According to r2SCAN meta-GGA, Ag4ZnGa [Pmm2] has a DOS at the Fermi level of 0.21 per eV per atom.
According to r²SCAN+rVV10, Tl2InSn2Cl7 [Imm2] has a calculated Eg (direct) of 2.46 eV and a calculated Eg (with SOC) of 2.30 eV.
At the r2SCAN meta-GGA level, ScBe3As3 [R-3] shows a ΔHf of -0.61 eV/atom.
At the r2SCAN meta-GGA level, B2 ScCd [Pm-3m] shows a bulk modulus of 74 GPa.
According to r2SCAN meta-GGA, Ba2Pd6SbTe [C2/m] has a Pd–Sb nearest-neighbor distance of 2.60 Å, a Pd–Te nearest-neighbor distance of 2.65 Å and a Ba–Pd nearest-neighbor distance of 3.27 Å.
At the r2SCAN meta-GGA level, Gd3Ga2 [I4/mcm] shows a DOS at the Fermi level of 0.47 per eV per atom.
At the r2SCAN meta-GGA level, NiSnS [Pca2_1] shows a DOS at the Fermi level of 0.099 per eV per atom.
At the r2SCAN meta-GGA level, ScCo6Ga6 [Immm] shows a ρ × λ (worst axis) of 24.5 ×10⁻¹⁶ Ω m².
At the r2SCAN meta-GGA level, Mg8InGa5 [I-4] shows a ΔHf of -0.04 eV/atom.
At the r2SCAN meta-GGA level, Pd5SnTe [P4/mmm] shows a calculated bandgap energy of 0.00 eV.
At the r2SCAN meta-GGA level, FeB4 [Pnnm] shows a bulk modulus of 283 GPa. Measurements on it find a bulk modulus of 252 GPa (orthorhombic Pnnm, 300 K, single crystal X-ray diffraction in diamond anvil cell).
According to r²SCAN+rVV10, YI3 [R-3] has a mh (∥ ab) of 2.5 m0 and a hole effective mass along the c axis of 0.50 m0.